Within PET-MAD-S 1.6+D3(BJ) (machine-learned potential), Br1 Cl2 I1 Pd1 Rb2 (space group Amm2) is found to have a mean atomic volume of 34.2 Å³/atom.
Ni5 Pt1 (space group P-3m1) was studied in DFT (PBEsol), where its mean atomic volume equals 11.5 Å³/atom.
Ag1 In2 Yb1 (space group Cmcm) was studied in DFT (r2SCAN), where its mean atomic volume equals 23.5 Å³/atom.
ordered GaTe0.375Se0.625 (space group Cm) was studied in PET-OMAD-S+D3(BJ) (machine-learned potential), where its mean atomic volume equals 24.7 Å³/atom.
CsBeF3 (space group P212121) was studied in DFT (PBEsol), where its mean atomic volume equals 18.5 Å³/atom. As measured, CsBeF3 (Pnma) has a volume of 18.54 Å³/atom (diffraction).
Within DFT (PBEsol), Ag3 Al4 Co1 (space group C222) is found to have a mean atomic volume of 14.9 Å³/atom.
Within PET-OMAD-S (machine-learned potential), Ag1 Ba3 Cu2 In3 Mg6 (space group Fmm2) (remark: doubtful: it relaxed to a cell whose proportions differ from the given one's by over 8%) is found to have a mean atomic volume of 26.5 Å³/atom.
rock salt ZnS was studied in DFT (PBEsol), where its mean atomic volume equals 15.8 Å³/atom. As measured, ZnS (4-layer polytype, P63mc) has a volume of 19.81 Å³/atom (diffraction).
Within vdW-DF3-opt2, Co3 P2 Rh2 Sr1 (space group Cm) is found to have a mean atomic volume of 14.2 Å³/atom.
MgAs2P2 (space group P21/c) was studied in DFT (r2SCAN), where its mean atomic volume equals 21.6 Å³/atom.
Within N12, C3 Ir1 N1 P2 Sr3 (space group Pm) is found to have a mean atomic volume of 21.1 Å³/atom.
Ag1 La1 O8 W2 (space group I-4) was studied in DFT (PBEsol), where its mean atomic volume equals 13.7 Å³/atom.
Within DFT (PBEsol), YNi4Si (space group Cmmm) is found to have a mean atomic volume of 13.1 Å³/atom.
Bi1 La1 Pt1 (space group P6_3mc) was studied in DFT (PBEsol), where its mean atomic volume equals 25.4 Å³/atom.
Within PET-MAD-S 1.6 (machine-learned potential), Ge3 Y2 Zn6 (space group P-62m) is found to have a mean atomic volume of 17.8 Å³/atom.
Within DFT (LDA), As1 P3 S2 Te4 (space group Cm) is found to have a mean atomic volume of 22.6 Å³/atom.